crystal & symmetry & case & observed & theory & remark & result \\
\hline
CdGaSbTe & R3m & - & - & r²SCAN & - & atomic volume 31.9 Å³ per atom \\
WZ InAs & - & - & InAs (F-43m): volume 27.79 Å³/atom (diffraction) & rMS-RPBEl & - & atomic volume 29.2 Å³ per atom \\
Ti$_{4}$Co$_{3}$IrSb$_{4}$ (titanium cobalt iridium antimonide) & P$\bar{4}$3m & - & - & mBJ & - & strong-absorption onset (α = 10 μm⁻¹) 1.745 eV; R(589 nm) 60.40 %; refractive index at 589 nm 6.153; k at 589 nm 3.314; refractive index at 193 nm 1.599; k at 193 nm 2.009 \\
Cu3Ag & Pm-3m & on the lattice of Pt3Ag & - & SCAN & - & electronic density of states near the Fermi level (within about 0.2 eV) 0.356 states/eV per atom; average Fermi velocity 9.436 10⁵ m/s \\
intermetallic UCo$_{4}$Al & F$\bar{4}$3m & - & - & MACE-MPA-0 (machine-learned potential) & - & atomic volume 13.2 Å³ per atom \\
LuGaH$_{4}$F$_{2}$ & I4/mmm & - & - & vdW-DF & doubtful & m$_{h}$* (harmonic average over directions) 0.513 m_0 \\
ZrPd2NiSi4 & Pm & +0.75% biaxial strain in the (100) plane & - & r²SCAN & - & longest center-to-vertex distance in the Zr coordination polyhedron 3.259 Å; relative change in the (100) interplanar spacing -0.939 % \\
ZrTa$_{2}$VS$_{8}$ (zirconium tantalum vanadium sulfide) & P2/m & - & - & rVV10 & - & electronic density of states near the Fermi level (within about 0.4 eV) 0.465 states/eV per atom; spin polarisation near the Fermi level 34.53 %; largest local spin magnetic moment μ$_{spin}$ 1.478 Bohr magnetons \\